Calculated properties

Calculations on SiC (space group P3m1) (+3% biaxial strain in the (10-10) plane, other dimensions held) with DFT-r2SCAN yield an electron effective mass m* of 0.36 m0. As measured, unstrained SiC (α, P63mc) has an electron mass of 0.6 m_e (averaged effective mass).
With DFT-PBEsol, we obtain for TiO2-II (space group Pbcn) a direction-averaged hole mass m$_h$ (harmonic mean) of 1.463 m0. Measurements on TiO2 (anatase, I41/amd) find a hole mass of 0.8 m_e.
Calculations on SrNb$_2$O$_6$ (space group P4/mmm) (+1.5% biaxial strain in the (001) plane) with DFT-r2SCAN (remark: doubtful) yield an electron effective mass m* of 0.44 m0.
Calculations on Ba2ZrTiO6 (space group Fm-3m) (at 5 GPa) with PET-OMat-S+D3(BJ) (machine-learned potential) yield an atomic volume of 13 Å^3/atom.
Calculations on AgCoHfF$_7$ (space group Cmcm) with PBE+U yield a maximum atom-resolved spin moment of 2.800 Bohr magnetons.
Calculations on SrTiO$_3$ (space group P4mm) (at 15 GPa) with LAK yield an atomic volume of 11 Å^3/atom. In the lab, SrTiO3 (Pm-3m) at ambient pressure shows a volume of 11.85 Å³/atom (diffraction).
Calculations on LuScTa$_2$O$_8$ (space group P2) (-1.6% biaxial strain in the (001) plane) with DFT-PBE yield a length of lattice vector a of 4.841 Å, a cell length b of 5.683 Å, a lattice parameter c of 5.272 Å, a density of 8.135 g/cm^3, an average nearest-neighbor distance of 1.971 Å and a distance from oxygen to the closest atom in its first coordination shell of 1.898 Å.
With DFT-HSE06, we obtain for ZrCrN$_2$ (space group P-6m2) a calculated energy band gap of 0.0 eV.
With PET-MAD-S 1.6 (machine-learned potential), we obtain for NbCr$_2$Si$_6$ (space group C222) an atomic volume of 13 Å^3/atom.
Calculations on Cu$_2$O (space group Pn-3m) with DFT-PBE yield an atomic volume of 13 Å^3/atom. In the lab, it shows a volume of 12.96 Å³/atom (diffraction).
Calculations on Gd$_4$Fe$_3$B$_6$ (space group R-3m) with PBE+U yield a calculated gap between occupied and unoccupied bands at the sampled k-points (may overestimate the band gap, reported as 0 below 0.1 eV) of 0.00 eV.
Calculations on Zr$_5$Te$_2$Se$_2$ (space group C2/m) (+2% biaxial strain in the (100) plane) with DFT-r2SCAN yield a density of states within about 0.2 eV of the Fermi energy of 0.535 states/eV per atom.
Calculations on PbSnNCl (space group R3m) with PBE+D3(BJ) yield a formation energy of -0.1 eV per atom.
With SCAN, we obtain for ordered In$_{0.25}$Ga$_{0.25}$Al$_{0.5}$Sb (space group Pm) a calculated energy band gap of 0.2 eV.
With DFT (LDA), we obtain for Ga3Al2N5 (space group I-4m2) a direction-averaged hole mass m$_h$ (harmonic mean) of 0.503 m0.
With DFT (LDA), we obtain for GeSc2Te4 (space group I-4m2) (at 4 GPa) an atomic volume of 26 Å^3/atom.
Calculations on Th3P4-type Hf$_3$N$_4$ with RPBE yield an electron effective mass m* of 0.37 m0.
With LDA (VWN), we obtain for MoAg (space group P-6m2) a density of states within about 0.2 eV of the Fermi energy of 0.728 states/eV per atom and a mean Fermi speed of 5.995 10⁵ m/s.
With DFT-PBE, we obtain for InAl2N3 (space group Cmc21) a Hill shear modulus of 95.47 GPa, a VRH Young's modulus of 240.9 GPa, a Poisson's ratio (Voigt–Reuss–Hill average) of 0.262, a theoretical Vickers hardness (H$_v$, empirical model) of 14.41 GPa and a polycrystalline P-wave velocity of 7.854 km s⁻¹.
With DFT-r2SCAN, we obtain for ordered Al$_{0.5}$Ga$_{0.5}$ (space group P4/mmm) (at 8 GPa) an atomic volume of 15 Å^3/atom.
Calculations on NbPBr (space group P-6m2) with vdW-DF-C09 (remark: doubtful: it includes the strain energy of another functional's geometry) yield a formation energy of -0.6 eV per atom.
With DFT-PBE, we obtain for Ta$_3$Ti$_5$Si$_8$ (space group Pmm2) a length of lattice vector a of 3.582 Å, a cell length b of 7.568 Å, a lattice parameter c of 8.937 Å, a density of 6.902 g/cm^3 and an average nearest-neighbor distance of 2.604 Å.
Calculations on ScPb$_2$TaO$_6$ (space group Amm2) (-2% biaxial strain in the (001) plane) with PET-OMat-S (machine-learned potential) yield a strain energy per atom of 9.143 meV/atom and a half-trace of the in-plane stress tensor (compression negative) of -5.299 GPa.
With DFT-PBE, we obtain for B2NSb (space group R3m) a density of 5.314 g/cm^3, an average nearest-neighbor distance of 1.790 Å, a length of lattice vector a of 3.252 Å, a lattice parameter c of 16.11 Å and an average distance from the Sb site to its 4 nearest neighbors of 2.195 Å.
Calculations on Pd$_2$AuIn (space group Fm-3m) with vdW-DF-cx yield an atomic volume of 17 Å^3/atom.
With DFT-r2SCAN, we obtain for Hf$_3$Si$_3$N$_8$ (space group C2) an atomic volume of 12 Å^3/atom.
With revTPSS, we obtain for NaLiTaNbO6 (space group R3) an electron effective mass m* of 1.36 m0.
With DFT (LDA), we obtain for NaCl-type YSe (remark: without LO-TO splitting) a highest optical phonon frequency at Γ of 222 1/cm.
Calculations on a 2D form of InBr with DFT-PBEsol yield an electron affinity of 2.8 eV.
Calculations on ZnSnN2 (space group P-4m2) with DFT-PBEsol yield a relative energy vs. R3m ordering of -106.9 meV/atom.
With GW (G0W0@PBE), we obtain for KZnLaH6 (space group P3m1) a calculated direct gap E$_g$,dir of 3.461 eV.
Calculations on h-BN (space group P6$_3$/mmc) (-0.75% biaxial strain in the (0001) plane) with DFT (LDA) yield a strain energy per atom of 3.489 meV/atom and a half-trace of the in-plane stress tensor (compression negative) of -8.640 GPa.